formula  symmetry  system  method  remark  result  measured
wurtzite gallium nitride  -  +0.8% biaxial strain in the (11-20) plane  GGA-PBEsol  -  lattice constant a 3.198 Å; unit cell dimension c 5.227 Å; ρ_calc 6.046 g/cm^3; ⟨d_NN⟩ 1.951 Å; shortest center-to-vertex distance in the N coordination polyhedron 1.951 Å; longest N bond length in the first coordination shell 1.963 Å  unstrained GaN (P63mc): density = 6.076 g/cm³ (single crystal, 296 K, Archimedes); unstrained GaN (hexagonal, P63mc): a = 3.189, c = 5.182 Å (300 K)
RhNiAl₂  P4/mmm  -  MACE-MPA-0 (machine-learned potential)  -  bulk modulus B_0 182 GPa  -
Ru₃OsAl₄  Im-3m  -  PET-OMAD-S (machine-learned potential)  -  formation enthalpy -0.56 eV atom⁻¹  -
ScAg₂Al  Fm-3m  -  GGA-PBEsol  -  bulk modulus B_0 107 GPa  -
Ti₂Mo₂CN  I-4m2  -  r²SCAN  -  formation enthalpy -0.66 eV atom⁻¹  -
B1 strontium sulfide  -  -  GW (G₀W₀@LDA)  -  calculated direct gap E_g,dir 4.550 eV  smallest direct gap = 4.83 eV (NaCl type, single crystal, 2 K, direct gap at X point)
YSeH  P-6m2  -  PBEsol on HSE06 bands + SOC  -  basal-plane hole mobility at 300 K 561.9 cm2/V·s; hole drift mobility μ_p (∥ c, T = 300 K) 159.4 cm2/V·s; hole mobility parallel to the applied stress at 300 K 561.9 cm2/V·s; average μ_h normal to the stress axis at 300 K 360.6 cm2/V·s  -
InGaN₂  R3m  +3.6% uniaxial strain along [0001], other dimensions held  DFT-LDA  doubtful: the gap is so narrow that the bands may be crossed or inverted  calculated direct gap E_g,dir 0.019 eV  In0.5Ga0.5N (alloy, wurtzite, P63mc): band gap = 1.75 eV (film, 295 K, optical absorption)
MoCo2Ag  P4/mmm  -  GGA-PBEsol  -  electronic density of states near the Fermi level (within about 0.2 eV) 1.285 states/eV per atom; mean carrier speed at the Fermi energy 2.294 10⁵ m/s; isotropic shear modulus μ (Hill approximation) 80.90 GPa; Hill-averaged Young's modulus 218.0 GPa; elastic constant C11 328.4 GPa; elastic constant C12 167.1 GPa  -
ferroelectric lithium tantalate  R3c  -  GGA-PBEsol  -  bulk modulus B_0 132 GPa  bulk modulus = 124.6 GPa (single crystal, 298 K, constant E, Reuss value from measured single-crystal elastic constants)
rock-salt MgS  Fm-3m  -  PET-OMAD-S (machine-learned potential)  without LO-TO splitting  maximum zone-center phonon frequency (no LO-TO splitting) 250 cm-1  highest zone-centre phonon = 240 cm⁻¹ (infrared spectroscopy)
InAl2NAs2  I-4m2  -  GGA-PBEsol  -  formation enthalpy -0.35 eV atom⁻¹  -
zinc-blende cadmium selenide  -  -  bond-order (force field)  -  average volume per atom 27.6 Å³/atom  CdSe (P63mc): volume = 28.05 Å³/atom (diffraction)
ZrTiHf₂N₄  I-4m2  -  GGA-PBEsol  -  elastic constant C33 597.8 GPa; elastic constant C44 131.8 GPa; VRH Poisson's ratio 0.246; longitudinal acoustic velocity (polycrystalline average) 6.988 km/s; shear sound speed (polycrystalline) 4.057 km/s; θ_D^el 601.5 K  -
TaWVRu  F-43m  -  GGA-PBEsol  -  formation enthalpy -0.13 eV atom⁻¹  -
ScInN₂  R3m  -  vdW-DF-cx  -  calculated direct gap E_g,dir 1.375 eV  -
VTaCP  P-6m2  -  GGA-PBEsol  -  electronic density of states near the Fermi level (within about 0.2 eV) 0.634 states/eV per atom; mean carrier speed at the Fermi energy 3.592 10⁵ m/s  -
LiRuGa₂  Fm-3m  -  DFT-LDA  -  elastic constant C44 98.60 GPa; VRH Poisson's ratio 0.345  -
Hf  Fm-3m  -  GGA-PBEsol  -  elastic constant C44 68.06 GPa; VRH Poisson's ratio 0.308; longitudinal acoustic velocity (polycrystalline average) 3.542 km/s; shear sound speed (polycrystalline) 1.865 km/s; θ_D^el 223.3 K  Hf (P63/mmc): Poisson's ratio = 0.29 (298 K), longitudinal speed of sound = 3671 m/s, Debye temperature = 252 K (low-temperature value); Hf (hcp, P63/mmc): transverse speed of sound = 2000 m/s, or 2 km/s
orthorhombic silicon disulfide  -  +1.2% biaxial strain in the (100) plane  PBE+D3(BJ)  -  average volume per atom 24.0 Å³/atom  unstrained SiS2 (Ibam): volume = 24.65 Å³/atom (diffraction)
PbAl₂C₂  P-3m1  -  GGA-PBEsol  -  electronic density of states near the Fermi level (within about 0.2 eV) 0.222 states/eV per atom  -
zinc silicon nitride (ZnSiN₂)  P3m1  -  GGA-PBEsol  -  average volume per atom 10.4 Å³/atom  -
Cd₂BeSeTe₂  I-4m2  -  PET-OMat-S (machine-learned potential)  -  elastic constant C44 25.81 GPa; VRH Poisson's ratio 0.306; longitudinal acoustic velocity (polycrystalline average) 3.624 km/s; shear sound speed (polycrystalline) 1.915 km/s; θ_D^el 206.7 K  -
GaInP₂  P3m1  -  GGA-PBEsol  -  ρ_calc 4.510 g/cm^3; ⟨d_NN⟩ 2.406 Å; lattice constant a 3.986 Å; unit cell dimension c 6.594 Å; ⟨d_NN⟩ (In site, 4-fold coordination) 2.506 Å  -
HfSnO4  I41md  -  GGA-PBEsol  -  directional harmonic mean hole mass ⟨1/m_h*⟩⁻¹ 1.729 m_e; isotropic shear modulus μ (Hill approximation) 94.89 GPa; Hill-averaged Young's modulus 247.1 GPa; highest zone-center phonon frequency of the computed cell 776.2 cm-1; SnO₂–HfO₂ mixing energy (P42/mnm endmembers as reference) 30.36 meV atom⁻¹; VRH Poisson's ratio 0.302  -
AlGaNAs  Pmm2  -  GGA-PBEsol  doubtful  isotropically averaged Drude plasma energy 2.683 eV  -
hexagonal close-packed silver  -  -  GGA-PBEsol  without LO-TO splitting  maximum zone-center phonon frequency (no LO-TO splitting) 178 cm-1  -
WMoCSi  Pmm2  -  WC  -  electronic density of states near the Fermi level (within about 0.2 eV) 0.470 states/eV per atom; mean carrier speed at the Fermi energy 3.852 10⁵ m/s  -
SrLaBi  Imm2  -  GGA-PBEsol  -  formation enthalpy -0.68 eV atom⁻¹  -
zinc-blende beryllium telluride  -  +0.75% biaxial strain in the (001) plane  GGA-PBEsol  -  low-frequency dielectric constant 8.6  -
Zr₂VCN₂  I4mm  -  GGA-PBE  doubtful: it includes the strain energy of another functional's geometry  formation enthalpy -1.14 eV atom⁻¹  -
CsAu2  P6/mmm  -  GGA-PBE  -  electronic density of states near the Fermi level (within about 0.2 eV) 0.211 states/eV per atom  -